U2NaCl6 (P-3, #147) by r2SCAN+rVV10 => atomic volume 24 Å^3/atom
Al2GdSi2 (P-3m1, #164) by r²SCAN => atomic volume 20 Å^3/atom [measured: volume = 20.26 Å³/atom (diffraction)]
V2AlMg2O6 (C2/m, #12) by r2SCAN+rVV10 => atomic volume 10 Å^3/atom
KLi(ClO4)2 (P-3) by HSE06 => atomic volume 14 Å^3/atom
Bi2NiU (P4/nmm, #129) by GGA-PBEsol => atomic volume 22 Å^3/atom
Mo3KAs3 (P63/m, #176) by r2SCAN+rVV10 => atomic volume 23 Å^3/atom
Be2Os2MnV3 (C2, #5) by r²SCAN => atomic volume 12 Å^3/atom
In3Mn2Li3O8 (C222, #21) by r2SCAN+U => atomic volume 11 Å^3/atom
Mg2Ni3Ga (P63/mmc) by r²SCAN => atomic volume 13 Å^3/atom
Cu3TaBa2P4 (P42/nnm, #134) by r²SCAN => atomic volume 21 Å^3/atom
Pb5Hg2Rh3Cs2 (P6/mmm, #191) by r²SCAN => atomic volume 32 Å^3/atom
NiNa2KO2 (I4/mmm, #139) by r²SCAN => atomic volume 16 Å^3/atom
Cu2SnS3 (Cc) by r²SCAN => atomic volume 20 Å^3/atom [measured: volume = 20.11 Å³/atom (diffraction)]
SnCsF3 (R-3, #148) by rev-vdW-DF2 => atomic volume 27 Å^3/atom [measured: SnCsF3 (P21/c): volume = 22.72 Å³/atom (296 K, diffraction)]
La2GaGe2 (Cmcm) by r²SCAN => atomic volume 25 Å^3/atom
Zn3As2 (R3m, #160) by r²SCAN => atomic volume 20 Å^3/atom [measured: Zn3As2 (Pn-3m): volume = 19.61 Å³/atom (diffraction)]